Simulation summary

PET-OMAD-S (machine-learned potential) predicts that Pd6SbZr (space group P4/mmm) has a lowest optical phonon frequency at Γ (imaginary shown as negative) of 78.40 cm⁻¹.
GAM gives BaS2 (space group Immm) (+1.2% biaxial strain parallel to (010)) (remark: without LO-TO splitting) a top zone-centre optical mode of 533 cm⁻¹. As measured, BaS2 (C2/c) has a highest zone-centre phonon of 474 cm⁻¹ (nanostructure, Raman).
SevenNet-0 (machine-learned potential) predicts that Bi2NaO6Y (space group R3) has a bulk modulus of 81 GPa.
LDA predicts that rock-salt CTi (space group Fm-3m) has an average volume per atom of 10 Å3/atom. As measured, it has a volume of 10.13 Å³/atom (diffraction).
PBEsol predicts that H2I4KRb (space group I422) has an ε∞ (isotropic average) of 3.568, a zero-frequency electronic refractive index (directional average) of 1.889 and a signed birefringence (nε − nω) of -0.295.
r2SCAN+SOC predicts that NbAuAl2 (space group P4/mmm) (+2% biaxial strain in the (100) plane, other dimensions held) has an average DOS within approximately ±0.2 eV of the Fermi level of 0.323 states/eV per atom, a mean magnitude of the group velocity on the Fermi surface of 4.820 10⁵ m/s, a total energy per atom referenced to zero strain of 13.04 meV per atom and a mean biaxial stress (tension positive) of 6.231 GPa.
PET-OMAD-S (machine-learned potential) gives Al3NbPd6Ta2 (space group Cmmm) a Voigt–Reuss–Hill shear modulus of 69.26 GPa, an E_Hill of 184.5 GPa, an ω_max(Γ) of the simulation cell of 334.6 cm⁻¹, a mixing enthalpy with respect to P4/mmm NbPd2Al and P4/mmm TaPd2Al of -1.404 meV per atom, a Poisson's ratio νH in the Hill approximation of 0.332 and a polycrystalline longitudinal sound velocity of 5.019 km/s.
r²SCAN predicts that RuTa2W (space group Fm-3m) has a lattice parameter a of 6.386 Å, a mass per unit volume of 16.50 g/cc and an average nearest-neighbor distance ⟨dNN⟩ of 2.765 Å.
rigid-ion Morse (force field) gives BaCu4O4Sr (space group I-4m2) (remark: doubtful: it relaxed to a cell whose proportions differ from the given one's by over 8%) an ω_max(Γ) of the simulation cell of 663.5 cm⁻¹.
LDA predicts that MgS3Sn2 (space group I4/mmm) (remark: doubtful: the gap is so narrow that the bands may be inverted) has a me* of 0.26 m_e.
HSE06 gives Mg3Zn3S4Te2 (space group P3m1) a computed minimum direct energy gap of 1.113 eV and a hole eff. mass (directional harmonic avg.) of 0.428 m_e.
MACE-MPA-0 (machine-learned potential) gives NbPtSi (space group P4/nmm) a lowest optical phonon frequency at Γ (imaginary shown as negative) of 67.53 cm⁻¹.
PBEsol predicts that HgS4Sn3 (space group Cmmm) has a lowest optical phonon frequency at Γ (imaginary shown as negative) of 40.52 cm⁻¹.
PBEsol+DMFT predicts that C2GeTi4Zn (space group P-6m2) has a computed band gap Eg of 0.0 eV.
r²SCAN predicts that Cl4KRbTl2 (space group P2/m) has a me* of 0.50 m_e.
DD-r2SCANH predicts that Ag2Al2SSe3 (space group C2) has a computed band gap Eg of 3.0 eV.
PBEsol gives CaWO4 (space group I41/a) (+2% uniaxial strain along [001]) a total energy per atom referenced to zero strain of 1.650 meV per atom and a uniaxial tensile stress (negative in compression) of 2.037 GPa.
r²SCAN gives Fe5Ni3 (space group R32) a lowest optical phonon frequency at Γ (imaginary shown as negative) of 98.38 cm⁻¹.
HSE06 gives GeSi5Sn2 (space group Cmm2) a computed minimum direct energy gap of 0.696 eV, a hole eff. mass (directional harmonic avg.) of 0.161 m_e, a Voigt–Reuss–Hill shear modulus of 51.98 GPa, an E_Hill of 127.2 GPa, a Poisson's ratio νH in the Hill approximation of 0.224 and a Vickers hardness HV from an empirical formula of 7.849 GPa.
r²SCAN predicts that Ge2NiPtTi2 (space group R3m) (remark: without LO-TO splitting) has a top zone-centre optical mode of 299 cm⁻¹.
PBEsol predicts that Pb4S2SnTe3 (space group Cm) has an average volume per atom of 30 Å3/atom.
HSE06 gives O6PbSn2Sr (space group Imm2) a formation energy per atom of -1.9 eV/atom.
r²SCAN gives AuGaTi (space group F-43m) (-2.4% biaxial strain parallel to (001)) a computed minimum direct energy gap of 0.960 eV.
HSE06 gives AlAsGaSb (space group P3m1) a computed minimum direct energy gap of 0.899 eV.